Formula & Space group & Case & Method & Volume per atom [A^3/atom] & measured \\
\hline
MgZnSe$_{2}$ & P3m1 & - & SevenNet-l3i5 (machine-learned potential) & 25.4 & - \\
Mn6MgInC2 & Fm-3m & no spin & PBEsol & 11.1 & - \\
TiWO$_{5}$ & Pmn2$_{1}$ & (100) biaxial strain, ε = -1.5% & PBE & 13.3 & - \\
AuCuSn$_{8}$ & C222 & -0.5% axial strain in the [010] direction & PBE+D3(BJ) & 24.9 & - \\
niobium(IV) oxide & I4$_{1}$/amd & P = 6 GPa & PBE & 11.6 & NbO2 (I41/a) at ambient pressure: volume 11.72 Å³/atom (diffraction) \\
CsCl-type nickel monoaluminide & - & - & PBE & 12.1 & volume 11.96 Å³/atom (diffraction) \\
Ag$_{2}$Cu$_{3}$NiSn$_{2}$ & Pm & (001) biaxial strain, ε = -2.4% & PBE & 15.8 & - \\
B$_{4}$NPAs$_{2}$ & Pmm2 & - & LDA & 14.7 & - \\
cobalt difluoride & P4$_{2}$/mnm & (001) biaxial strain, ε = -0.8% & LDA & 10.7 & unstrained CoF2 (P42/mnm): volume 11.69 Å³/atom (diffraction) \\
TbLaMn$_{8}$C$_{2}$ & Amm2 & - & PBE & 13.6 & - \\
HfZrNbN$_{3}$ & Imm2 & +1% axial strain in the [100] direction & PBE & 11.6 & - \\
Pb$_{2}$SnTiO$_{6}$ & Amm2 & - & PBE+U & 15.0 & - \\